rock salt lanthanum arsenide (Fm-3m), external pressure of 2 GPa; r2SCAN; V/N: 29.0 Å³ per atom [lab value: LaAs (Fm-3m) at ambient pressure: volume 28.72 Å³/atom (diffraction)]
rhombohedral LiAgTa<sub>2</sub>O<sub>6</sub> (R32); PBEsol; lattice constant a: 5.349 Å; lattice parameter c: 13.79 Å; crystal density: 8.350 g/cm3; ⟨d<sub>NN</sub>⟩: 2.026 Å
monoclinic ordered NiGe<sub>0.5</sub>Si<sub>0.5</sub> (P2<sub>1</sub>/m), (100) in-plane biaxial strain of -1.6%; PBEsol; V/N: 12.3 Å³ per atom
zinc blende gallium(III) arsenide, (110) in-plane biaxial strain of -2%; GW (G0W0@PBE); calculated band gap E<sub>g</sub>: 1.11 eV [lab value: unstrained GaAs (zincblende, F-43m): band gap 1.42 eV (298 K)]
Nb2CoInS2 (Pm), +3% biaxial strain in the (001) plane, other dimensions held; PBE; average DOS within approximately ±0.2 eV of the Fermi level: 0.542 states/eV per atom; strain energy E<sub>s</sub>: 22.31 meV/atom; direction-averaged in-plane stress σ<sub>ip</sub> (positive for tension): 6.743 GPa
Li3LaBi2 (P-3m1); r2SCAN0; calculated band gap E<sub>g</sub>: 1.06 eV
KCO2 (Pbam), +4.5% shear strain between [010] and [001]; PBEsol (remark: doubtful); hole effective mass (harmonic mean over directions): 2.949 m_0
ZnSnO3 (R32); PBEsol; V/N: 11.4 Å³ per atom
HfTi3Ge4Si4 (C2); PBEsol; average DOS within approximately ±0.4 eV of the Fermi level: 0.353 states/eV per atom
SiS2-type beryllium chloride, ε<sub>biax</sub> = +2% in the (100) plane, all other strains zero; GLLB-SC; electron effective mass m*: 0.71 m_0
monoclinic GaAl<sub>5</sub>N<sub>3</sub>P<sub>3</sub> (Cm), (001) in-plane biaxial strain of +1%; PBEsol; strain energy E<sub>s</sub>: 1.545 meV/atom; direction-averaged in-plane stress σ<sub>ip</sub> (positive for tension): 1.728 GPa
B1 lead(II) selenide; LDA (VWN); calculated band gap E<sub>g</sub>: 0.27 eV [lab value: band gap 0.27 eV (halite)]
orthorhombic LiGaAsCl (I2<sub>1</sub>2<sub>1</sub>2<sub>1</sub>), (010) in-plane biaxial strain of +2%; PBE (remark: doubtful); lowest optical-branch frequency at the BZ center (negative for an imaginary mode): 44.47 cm^-1
alpha-PbF2 (Pnma), +1% biaxial strain in the (010) plane; r2SCAN; lowest optical-branch frequency at the BZ center (negative for an imaginary mode): 24.40 cm^-1; average high-frequency dielectric constant: 3.404; isotropically averaged refractive index n(λ → ∞): 1.845 [lab value: unstrained PbF2 (9-coordinated Pb, Pnma): refractive index 1.847 (at 589 nm, mean over crystal directions if anisotropic); unstrained PbF2 (phase not stated): electronic permittivity 3.08]
cubic Ca<sub>3</sub>TaO<sub>4</sub> (Pm-3m); PBEsol; G<sub>Hill</sub>: 89.88 GPa; Young's modulus (Voigt–Reuss–Hill average): 225.7 GPa; elastic tensor component C<sub>11</sub>: 320.3 GPa; elastic tensor component C<sub>12</sub>: 70.41 GPa; elastic tensor component C<sub>44</sub>: 71.93 GPa; frequency of the highest optical mode at Γ in the computed cell: 461.3 cm^-1
orthorhombic TiGeSi<sub>2</sub>O<sub>8</sub> (Immm), (100) in-plane biaxial strain of +1%; MACE-MPA-0 (machine-learned potential); strain energy E<sub>s</sub>: 2.319 meV/atom; direction-averaged in-plane stress σ<sub>ip</sub> (positive for tension): 4.013 GPa
CoCl2, sheet, +1.5% uniaxial strain along a shortest lattice vector; PBE; lowest optical-branch frequency at the BZ center (negative for an imaginary mode): 148.1 cm^-1
orthorhombic ordered Ge<sub>0.5</sub>Si<sub>0.5</sub>O<sub>2</sub> (Ima2), external pressure of 1.5 GPa; r2SCAN; calculated smallest valence-to-conduction band gap at the same k-point: 4.670 eV
CaCu2Ge2 (I4/mmm), on the lattice of CaCu2Si2; PBEsol; ⟨d<sub>NN</sub>⟩: 2.509 Å; average distance from the Ge site to its 5 nearest neighbors: 2.372 Å
cubic Cs<sub>2</sub>NaGaF<sub>6</sub> (Fm-3m); PET-OMAD-S (machine-learned potential); v<sub>L</sub> (polycrystal): 3.707 km/s; speed of sound (shear waves, polycrystal): 2.044 km/s; θ<sub>D</sub>^el: 268.0 K
Ba3ZrTi2O9 (Pmm2), -2.4% uniaxial strain along [010]; PET-OMat-S (machine-learned potential); V/N: 14.0 Å³ per atom
orthorhombic nickel germanide (Pnma), uniaxial [100] strain of +1.6%, laterally clamped; PBEsol; ⟨d<sub>NN</sub>⟩: 2.336 Å; minimum distance from Ge to its nearest neighbors: 2.336 Å; distance from Ge to its farthest first-shell neighbor: 2.496 Å
monoclinic Ni<sub>2</sub>Cr<sub>2</sub>O<sub>7</sub> (C2/m); PBE+U; magnetic moment per atom: 0.55 μB/atom
orthorhombic MnNbO<sub>4</sub> (Cmmm); PBEsol (remark: not the ground state); ΔE<sub>f</sub>: -2.30 eV/atom